[rev-vdW-DF2] CuPt-type In0.5Al0.5P, +1.5% [11-20] uniaxial strain: calculated band gap E_g = 1.26 eV [measured: In0.5Al0.5P (alloy, F-43m): smallest direct gap 2.69 eV (film, 5 K)]
[HSE06@PBE] ordered Hf0.5Zr0.5O2 (space group P21/m), ε_biax = -1.5% in the (010) plane: calculated band gap E_g = 6.18 eV
[WC] hafnium tungsten carbide (Hf2WC3) (space group I4/mmm): calculated band gap E_g = 0.00 eV
[SCAN] GeSi3O8 (space group Pmmm), -1.5% uniaxial strain along [001]: calculated band gap E_g = 4.81 eV
[MS2] ordered Sc0.5Al0.5N (space group P4/mmm): calculated band gap E_g = 1.10 eV
[HSE06@PBE] calcite-type InBO3 (space group R-3c): calculated band gap E_g = 4.30 eV [measured: band gap 5.3 eV (calcite type, powder)]
[LDA] Cu5NiSn2 (space group Amm2), at 7.5 GPa: calculated band gap E_g = 0.00 eV
[GGA-PBE] gallium aluminum oxide (GaAlO3) (space group R-3), ordered, space group R-3, 62% unlike pairs: calculated band gap E_g = 3.62 eV [measured: GaAlO3 (alloy, R-3c): band gap 6.45 eV (film, XPS energy-loss onset)]